| Crystal | Space group | System | measured | Method | Remark | Result |
|---|---|---|---|---|---|---|
| TiS2 | P-3m1 | - | volume = 19.14 Å³/atom (diffraction) | PBE+D3(BJ) | - | volume 18 Å³/atom |
| tetragonal LaOCl | P4/nmm | (100) surface, 8.3 Å film | - | DFT-PBE | - | mean distance to the nearest neighbour 2.549 Å; distance between the film's outermost nuclei 6.324 Å; shortest distance between two atoms 2.270 Å |
| ordered Hg₀.₈Zn₀.₂Se₀.₂Te₀.₈ | R3m | (112̄0)-oriented surface, 6.7 Å thick layer | - | PET-OMat-S (machine-learned potential) | - | surface energy 0.1 J/m2 |
| ordered Bi₂Se₀.₅Te₂.₅ | Pm | - | - | PBE+D3(BJ) | - | mean spacing of the layers 9.989 Å |
| WGeSi | Cm | neutral W vacancy (VW) (next to 8 Ge and 2 Si), 36 atoms/cell | - | AM05 | - | density of states within about 0.4 eV of the Fermi level 0.189 states/eV per atom |
| ordered Mg₀.₅Zn₀.₅O | P3m1 | (112̄0)-oriented surface, 8.2 Å thick layer | - | DFT-PBEsol | - | mean distance to the nearest neighbour 1.923 Å; distance between the film's outermost nuclei 6.579 Å; shortest distance between two atoms 1.867 Å |
| β-cobalt | - | (001)-oriented surface, 19.3 Å thick layer | Co (Fm-3m): mean surface energy = 1.95 J/m² (solid-vapour, near melting point) | PET-OMat-S (machine-learned potential) | - | surface energy 2.6 J/m2 |
| C40 vanadium disilicide | P6₄22 | - | - | DFT-PBEsol | - | density of states within about 0.2 eV of the Fermi level 0.584 states/eV per atom |
| 1T-VTe2 | P-3m1 | sheet, 2 layers | - | PBE+D3(BJ) | - | theoretical band gap 0.0 eV |
| K₂PtH₄ | I4/mmm | (100)-oriented surface, 8.5 Å thick layer | - | DFT-PBEsol | - | ionization potential 5.0 eV |
| germanane (germanium monohydride) | P3̄m1 | - | - | DFT (LDA) | - | volume 16 Å³/atom |
| Fe2CoNi | P4/mmm | (110) surface, 4.1 Å film | - | DFT-PBE | - | density of states within about 0.2 eV of the Fermi level 0.759 states/eV per atom; largest spin moment on one atom 2.927 μB |
| ordered Ga₀.₃₇₅Al₀.₆₂₅Sb | Cm | - | - | DFT-r2SCAN | - | formation energy -0.2 eV/atom |
| Zr2TiSnN4Cl4 | Fmm2 | - | - | PBE+D3(BJ) | - | electron effective mass 0.67 m_e |
| In2PSb | R3m | (11-20) surface, 6.6 Å film | - | DFT-PBEsol | - | mean distance to the nearest neighbour 2.607 Å; distance between the film's outermost nuclei 5.200 Å; shortest distance between two atoms 2.513 Å |
| ordered LiCl₀.₇₅Br₀.₂₅ | R3̄m | neutral antisite Cl on the Br sublattice (ClBr), 32 atoms/cell | - | DFT-PBE | - | mean outward shift of the defect site's first shell of neighbours -0.074 Å; largest shift of a host atom 0.074 Å |
| η-AuSn4 | Ccce | (001) surface, 9.8 Å film | - | DFT-PBE | - | surface energy 0.4 J/m2 |
| delafossite copper aluminum oxide | R3̄m | neutral antisite Cu on the Al sublattice (CuAl), in-plane strain: +0.8% biaxial, plane: (0001), cell size: 28 atoms, μ_i = μ_i(pure element) | - | MACE-MPA-0 (machine-learned potential) | - | formation energy 6.4 eV |
| FeB-type HfSi | Pnma | - | - | DFT-r2SCAN | - | density of states within about 0.4 eV of the Fermi level 0.255 states/eV per atom |
| TlBiS2 | R-3m | (11-20) surface, 8.2 Å film | - | PBE0@PBE | - | ionization potential 5.5 eV |
| TiMoNi₄ | C2/m | - | - | DFT-PBE | - | density of states within about 0.2 eV of the Fermi level 0.677 states/eV per atom |
| ordered ZnSe₀.₅Te₀.₅ | P3m1 | neutral Te vacancy (VTe), 36-atom simulation cell, with respect to the elemental phases | - | PBE+D3(BJ) | doubtful: it includes the strain energy of another functional's geometry | formation energy 2.6 eV |
| ordered In₀.₅Ga₀.₅P | P3m1 | (112̄0)-oriented surface, 8.0 Å thick layer | - | DFT-PBEsol | - | electron affinity 3.8 eV |
| NaSbTe₂ | R3̄m | - | - | MS2 | doubtful: it includes the strain energy of another functional's geometry | formation energy -0.5 eV/atom |
| AlIn3 | I4/mmm | - | - | PET-MAD-S 1.6 (machine-learned potential) | doubtful: the cell and its end members may not have kept one structure | energy of mixing from In and Al in the I4/mmm structure 133.8 meV/atom |
| CoNi₂Al₃ | P3̄m1 | (101̄0)-oriented surface, 7.0 Å thick layer | - | MEAM (force field) | - | surface energy 1.6 J/m2 |
| Cs₃Mg₃Br₅Cl₄ | P1̄ | - | - | DFT-PBEsol | - | volume 29 Å³/atom |
| CoNiSi₄ | P4/nmm | (100)-oriented surface, 7.5 Å thick layer | - | DFT (LDA) | - | work function 5.2 eV |
| ordered Hf₀.₅Zr₀.₅N | P3m1 | - | - | MS2 | doubtful: it includes the strain energy of another functional's geometry | formation energy -1.9 eV/atom |
| MgZn₂O₃ | Cm | substitutional Al impurity at the Zn site (AlZn) (site 2 of 4), 1 of 12 replaced | - | DFT-PBE | - | substitution energy -2.7 eV |
| La₂FeCoSi₂ | P4̄m2 | substitutional Ga impurity at the Si site (GaSi), 1 of 8 replaced | - | PET-OMat-S (machine-learned potential) | - | substitution energy 0.9 eV |
| Zr₃Te₂S | R32 | neutral Zr self-interstitial (Zrᵢ), 24-atom simulation cell, with respect to the elemental phases | - | r2SCAN+rVV10 | doubtful: the reference from which the result counts may be unsound | formation energy 4.4 eV |